First-principles data

| Crystal | Space group | Case | Theory | Remark | Result | experiment |
|---|---|---|---|---|---|---|
| Bi2Sb2Se3Te3 | - | point defect Te(Se)⁰ (next to 3 Bi and 3 Sb) in a sheet, 20 atoms per supercell, pure elements as reference | PET-OMat-S (machine-learned potential) | - | E_f 0.35 eV | - |
| Zn2NCl | P3m1 | sheet, 1 layer | PBEsol+D3 | - | computed energy band gap 0.51 eV | bulk Zn2NCl (Pna21): band gap = 3.21 eV |
| NbWTe3S | - | sheet | WC | doubtful: it includes the strain energy of another functional's geometry | mixing energy relative to isostructural NbWS4 and NbWTe4 sheets 20.37 meV atom⁻¹ | - |
| Mo2Pt4NiSi5 | Pm, no. 6 | point defect Ge(Si) (site 5 of 5), 1 out of 10 | PET-OMAD-S (machine-learned potential) | - | substitution energy E_sub 0.49 eV | - |